Simulation summary

Task: estimate the BLYP result for tetragonal K₂CsOI (space group P4/mmm, #123).
Answer: volume 37.5 Å³ per atom

Q: What does PET-OMAD-S (machine-learned potential) give for trigonal CaScAu₂Ga₂ (space group P-3m1, #164) (pressurized to 2 GPa)?
A: The volume is 19.2 Å³ per atom.

Q: What does r2SCAN+D3(BJ) give for monoclinic AlGa₃TiO₈ (space group Cm, #8)?
A: The volume is 10.8 Å³ per atom.

Task: estimate the r2SCAN+D3(BJ)-ATM+SOC result for Pt4Pd3Al (space group I4/mmm).
Answer: volume 14.7 Å³ per atom

Q: What does r²SCAN give for orthorhombic Sr₂HfO₄ (space group Pbam, #55) (ε_biax = -3% in the (001) plane)?
A: The volume is 14.2 Å³ per atom.

Task: estimate the optB88-vdW result for Ga2O3 (space group R3m) (-1% biaxial strain in the (0001) plane).
Answer: volume 10.6 Å³ per atom
In the lab, unstrained Ga2O3 (C2/m) shows a volume of 10.44 Å³/atom (273 K, diffraction).

Task: estimate the LC-ωPBE result for triclinic Ba₂CuAgO₈ (space group P1, #1).
Answer: volume 14.9 Å³ per atom

Q: What does GGA-PBEsol give for trigonal Ta₂TiSi₃C₆ (space group P3m1, #156)?
A: The volume is 11.9 Å³ per atom.

Q: What does r2SCAN+SOC give for monoclinic Pt₂InF₈ (space group C2/m, #12)?
A: The volume is 15.3 Å³ per atom.

Task: estimate the HISS result for tetragonal Cu₂InGaS₄ (space group I-4, #82).
Answer: volume 20.0 Å³ per atom

Q: What does r²SCAN give for SnCN2 (space group P63/mmc)?
A: The volume is 16.4 Å³ per atom.

Q: What does HSE06 give for Pb2Sn2SeTe3 (space group R3m) (+0.5% biaxial strain in the (0001) plane)?
A: The volume is 32.1 Å³ per atom.

Q: What does LDA give for tetragonal BeCdGeS₄ (space group I-4, #82)?
A: The volume is 19.8 Å³ per atom.

Task: estimate the GGA-PBEsol result for HgSnS (space group P3m1).
Answer: volume 24.7 Å³ per atom

Q: What does r2SCAN-L give for orthorhombic Ru₂PtAg (space group Pmmm, #47)?
A: The volume is 15.2 Å³ per atom.

Task: estimate the HSE06 result for monoclinic rubidium ozonide (space group P2₁, #4) (remark: doubtful: it relaxed to a cell whose proportions differ from the given one's by over 8%).
Answer: volume 18.0 Å³ per atom

Task: estimate the GGA-PBEsol result for rhombohedral PdPt₂Te₃Se₃ (space group R3, #146).
Answer: volume 21.7 Å³ per atom

Task: estimate the LDA result for monoclinic CSi₄ (space group C2/m, #12).
Answer: volume 15.2 Å³ per atom

Q: What does PET-OMat-S+D3(BJ) (machine-learned potential) give for orthorhombic antimony triselenide?
A: The volume is 26.4 Å³ per atom.
In the lab, it shows a volume of 26.92 Å³/atom (diffraction).

Task: estimate the HSE06 result for tetragonal Ba₂NbS₂Se₂ (space group I4/mmm, #139).
Answer: volume 27.1 Å³ per atom

Task: estimate the PET-OMAD-S (machine-learned potential) result for orthorhombic NbMo₃ (space group Immm, #71) (pressurized to 8 GPa).
Answer: volume 15.3 Å³ per atom

Q: What does GGA-PBEsol give for trigonal Pb₄HgZnTe₆ (space group P3m1, #156)?
A: The volume is 39.5 Å³ per atom.

Task: estimate the MS1 result for rhombohedral Ba₂CaZn₃O₃S₃ (space group R3, #146) (ε_biax = -1.5% in the (0001) plane).
Answer: volume 19.8 Å³ per atom

Task: estimate the r²SCAN result for orthorhombic ZnHgS₂ (space group Pmn2₁, #31).
Answer: volume 23.5 Å³ per atom

Task: estimate the PET-OMAD-S (machine-learned potential) result for rhombohedral GeSi₃ (space group R-3, #148) (+0.5% axial strain in the [0001] direction).
Answer: volume 18.6 Å³ per atom

Q: What does HSE03 give for orthorhombic V₉Ti₂Re (space group Cmmm, #65) (ε_biax = +2% in the (010) plane)?
A: The volume is 13.9 Å³ per atom.

Q: What does GGA-PBEsol give for orthorhombic TaIrZn (space group Imm2, #44)?
A: The volume is 14.9 Å³ per atom.

Q: What does r²SCAN give for rhombohedral As₃AlN₄ (space group R3m, #160)?
A: The volume is 16.2 Å³ per atom.

Task: estimate the LAK result for trigonal HfNbN₂ (space group P-3m1, #164).
Answer: volume 11.5 Å³ per atom

Task: estimate the GGA-PBEsol result for Zr6AgAuZn4 (space group I4/mmm).
Answer: volume 18.2 Å³ per atom

Q: What does mBEEF give for Sc2ZrIn (space group P4/mmm) (+1% biaxial strain in the (001) plane)?
A: The volume is 23.2 Å³ per atom.

Q: What does r2SCAN+rVV10 give for alpha-mercury sulfide?
A: The volume is 23.8 Å³ per atom.
In experiments on it, the volume is 23.55 Å³/atom (diffraction).